| Formula | Space group | System | Theory | Remark | Result | experimental value |
|---|---|---|---|---|---|---|
| Au-Ag compound Au₂Ag₃ | Immm | (010)-oriented surface, slab thickness = 8.2 Å | r2SCAN | - | E_surf 1.04 J/m² | - |
| tantalum ruthenium nickel silicide Ta₂RuNiSi₂ | R3m | (112̄0)-oriented surface, slab thickness = 8.1 Å | SCAN+rVV10 | - | IP 4.48 eV | - |
| Np-Pd compound NpPd₃ | P6₃/mmc | - | r2SCAN+SOC | - | average DOS within approximately ±0.4 eV of the Fermi level 1.576 states/eV per atom; largest on-site spin moment 3.309 Bohr magnetons; maximum absolute site-resolved orbital moment m_orb 4.125 Bohr magnetons | NpPd3 (Pm-3m): ordered moment = 2 μB (for Np, neutron diffraction) |
| barium iron hydride BaFe₂H₆ | P6/mmm | (101̄1)-oriented surface, slab thickness = 9.2 Å | r2SCAN | - | E_surf 0.65 J/m² | - |
| Ca-Cd compound CaCd₂ | P6₃/mmc | - | r2SCAN+SOC | - | average volume per atom 24.9 Å^3/atom | - |
| Ga₂S₂Te | I4₁md | Sn substituting for Te, 1 out of 6 | HISS | doubtful | calculated maximum gap around the Fermi energy 1.375 eV | - |
| CrB-type titanium monoboride | - | (100)-oriented surface, slab thickness = 4.9 Å | HSEsol | - | work function 3.97 eV | - |
| B20 CoSi | P213 | Ag substituting for Si, 1 in 16 | r2SCAN | - | lattice parameter a 4.425 Å; ⟨d⟩ from the doped site to its 13 NNs 2.614 Å; relative change in volume per atom 2.911 % | - |